{"formula": "Sc3Gd3TeO12", "sg": "R3", "xc": "SOGGA11", "remark": "doubtful: it relaxed to a cell whose proportions differ from the given one's by over 8%", "enthalpy of formation [eV atom⁻¹]": -2.65}
{"formula": "Pt5PdTa4", "sg": "Amm2", "xc": "r2SCAN+SOC", "enthalpy of formation [eV atom⁻¹]": -0.61}
{"formula": "SnInAu", "sg": "P42/mmc", "xc": "PET-MAD-S 1.6 (machine-learned potential)", "enthalpy of formation [eV atom⁻¹]": -0.18}
{"formula": "Au3Na2KC6", "sg": "C2/m", "xc": "GGA-PBEsol", "bulk modulus B [GPa]": 45}
{"formula": "KNaMg2Bi2", "sg": "P4mm", "xc": "r2SCAN+SOC", "enthalpy of formation [eV atom⁻¹]": -0.54}
{"formula": "Al3PAs2", "sg": "I-4m2", "case": "+2% biaxial strain in the (001) plane, other dimensions held", "xc": "TPSS", "calculated energy gap [eV]": 1.53}
{"formula": "Rb2SbF5 (rubidium pentafluoroantimonate)", "sg": "Cmcm", "xc": "TPSSh", "calculated energy gap [eV]": 5.79}
{"formula": "Cs2SeCl4Br2", "sg": "I4/mmm", "case": "+3% biaxial strain in the (001) plane", "xc": "AM05", "orientationally averaged electronic relative permittivity ε_r,∞": 3.527, "static refractive index n(0) averaged over directions": 1.878, "optical birefringence (extraordinary minus ordinary)": 0.101}
{"formula": "In2MgGeN4", "sg": "Pm", "xc": "SevenNet-0 (machine-learned potential)", "remark": "without LO-TO splitting", "top zone-centre optical mode [cm⁻¹]": 664}
{"formula": "AgMgKTe2", "sg": "I-4m2", "xc": "LDA", "volume per atom [A^3/atom]": 28.4}
{"formula": "hafnon (hafnium orthosilicate)", "case": "-1% biaxial strain in the (110) plane", "xc": "LDA", "volume per atom [A^3/atom]": 10.4, "experiment": "unstrained HfSiO4 (I41/amd): volume 10.73 Å³/atom (diffraction)"}
{"formula": "GaCu2BS4", "sg": "I-4", "xc": "AFQMC", "crystal binding energy relative to isolated atoms [eV atom⁻¹]": 4.153}
{"formula": "Cd3BeSe4", "sg": "I-42m", "xc": "HSE06", "calculated energy gap [eV]": 2.05}
{"formula": "ZnYSr", "sg": "I4/mmm", "xc": "GGA-PBEsol", "bulk modulus B [GPa]": 31}
{"formula": "4H-germanium", "case": "+1.2% biaxial strain in the (11-20) plane", "xc": "LDA", "calculated energy gap [eV]": 0.00}
{"formula": "alpha-IrV", "sg": "Cmmm", "case": "+1.2% uniaxial strain along [010]", "xc": "AM05", "calculated energy gap [eV]": 0.00}